With Stillinger-Weber (force field), we obtain for Hg<sub>5</sub>Se<sub>2</sub>Te<sub>3</sub> [Imm2] a volume of 31.4 Å³/atom. Calculations on an isolated sheet of alpha-lead monoxide [P4/nmm] (4 layers) with GLLB-SC yield a calculated smallest direct gap of 3.717 eV. In experiments on bulk PbO (P4/nmm), the smallest direct gap is 2.84 eV (300 K, optical absorption). With PET-OMat-S (machine-learned potential), we obtain for MnCoPd<sub>2</sub> [Pmmm] a volume of 14.1 Å³/atom. Calculations on neutral antisite Ti on the Ge sublattice in Ti<sub>2</sub>SiGe [C2/m] (under +2.4% of biaxial strain in the (001) plane (on the ordered crystal's own axes), 36-atom cell) with r2SCAN yield a density of states within about 0.4 eV of the Fermi level of 0.636 states/eV per atom. Calculations on IrRhAl<sub>2</sub> (110) [P4/mmm] (10.5 Å film) with PBEsol yield a work function of 5.05 eV. Calculations on Ni<sub>3</sub>Sn (0001) [P6<sub>3</sub>/mmc] (6.3 Å film) with PBEsol yield a surface energy of 1.68 J/m2. Calculations on the (11-20) surface of ZrNbCN [R3m] (8.0 Å film) with PBEsol yield a density of states within about 0.2 eV of the Fermi level of 0.418 states/eV per atom. With SevenNet-0 (machine-learned potential), we obtain for substitutional H on the O site in pyrite-type ruthenium(IV) oxide (1 in 16) a substitution energy of 2.71 eV. Calculations on substitutional Bi on the Sn site in stannite-type Cu<sub>2</sub>HgSnS<sub>4</sub> (1 in 4) with PBE (remark: doubtful: the moment doesn't fit the electron count, so bands are partly filled on this k-mesh) yield a net spin moment of the cell of 0.501 μB and a largest spin moment on one atom of 0.040 μB. Calculations on the (111) surface of L12 MnNi3 [Pm-3m] (8.1 Å film) with PBE yield a net magnetic moment of 1.30 μB/atom. With HSEsol, we obtain for Al<sub>3</sub>InAsSb<sub>3</sub> (11-20) [R3m] (17.3 Å film) an ionization energy of 5.06 eV. Calculations on the (100) surface of Li4AgCl5 [I4/mmm] (5.6 Å film) with PBEsol yield an ionization energy of 5.04 eV. Calculations on zinc-blende ZnS (110) [F-43m] (5.7 Å film) with PBEsol yield a calculated smallest direct gap of 2.479 eV. Measurements on bulk ZnS (cubic, F-43m) find a band gap of 3.68 eV (298 K). Calculations on O substituting for N in TaNbN [P4/nmm] (1 in 8) with PBEsol yield a lattice constant a of 3.120 Å, a lattice constant c of 7.944 Å, a mean distance from the doped site to its 6 nearest neighbours of 2.281 Å and a change in volume per atom of 0.265 %. Calculations on BaHfO<sub>2</sub> [R3m] with MACE-MPA-0 (machine-learned potential) yield a volume of 20.0 Å³/atom. Calculations on tungsten diphosphide [P-6m2] with PBEsol yield a shear modulus (Hill average) of 84.46 GPa, a Young's modulus (Hill average) of 215.6 GPa, an elastic constant C11 of 221.6 GPa, an elastic constant C12 of 76.30 GPa, an elastic constant C13 of 127.0 GPa and an elastic constant C33 of 458.8 GPa. Calculations on an isolated sheet of Ge<sub>3</sub>H with PBE yield an electron affinity of 3.56 eV. With HSE06, we obtain for an isolated sheet of 3R-MoSSe (4 layers) (remark: doubtful: the step to a band edge, which was taken from another method's bands, may not hold here) a work function of 3.49 eV. Calculations on ZnCdGeSiO6 [R3] with MACE-MPA-0 (machine-learned potential) yield a bulk modulus of 84 GPa. With PBEsol, we obtain for InGaAl3As5 [Cm, #8] a bulk modulus of 68 GPa. Calculations on Hf<sub>2</sub>SiAs<sub>3</sub> [P-4m2] with rev-vdW-DF2 yield a density of states within about 0.4 eV of the Fermi level of 0.300 states/eV per atom. With AM05, we obtain for titania (001) [Pnma] (9.0 Å film) an electron affinity of 3.77 eV. Experiment gives TiO2 (rutile, P42/mnm) an electron affinity of 4 eV (single crystal, vacuum-reduced n-type, derived using Au work function 4.9 eV, Au Schottky barrier height). Calculations on an isolated sheet of SnSTe with PBEsol yield a density of states within about 0.4 eV of the Fermi level of 0.367 states/eV per atom. With PBEsol, we obtain for 2H-gallium(III) phosphide (11-20) (5.8 Å film) an electron affinity of 4.60 eV. When GaP (F-43m) is measured, the electron affinity is 3.75 eV.